Compound, Space group, System, observed, Theory, V/N [Å³ per atom]
In4GaPSb4, #160, -, -, HISS, 31.5
tantalum tungsten molybdenum carbide TaWMo2C4, #156, +2% biaxial strain in the (0001) plane, -, DFT-r2SCAN, 11.0
intermetallic PdAg2Sn4, #12, -, -, r2SCAN+SOC, 22.4
gold silver antimonide Au5AgSb, #123, -3% biaxial strain in the (100) plane, -, DFT-r2SCAN, 19.4
calcium bismuth sulfide CaBi2S4, #166, -, -, rev-vdW-DF2, 25.3
L12 Fe3Pt, Pm-3m, +0.5% biaxial strain in the (111) plane, unstrained Fe3Pt (Pm-3m): volume 14.49 Å³/atom (diffraction), DFT-PBEsol, 12.5
vanadium gallium carbide V2GaC, #194, +2.4% biaxial strain in the (10-10) plane, -, DFT-PBEsol, 12.0
intermetallic MoCo2Ti, #139, at 2.5 GPa, -, DFT-PBEsol, 12.3
Al6Te2S, C2/m, -, -, PET-OMat-S (machine-learned potential), 21.7
6H-SiC, P63mc, -, "volume 10.36 Å³/atom (6-layer polytype, diffraction)", DFT-HSE06, 10.3
B7N4P3, #119, +3% uniaxial strain along [100], -, PET-MAD-S 1.6 (machine-learned potential), 8.3
SbAl4BAs6, P3m1, -, -, DFT-r2SCAN, 22.9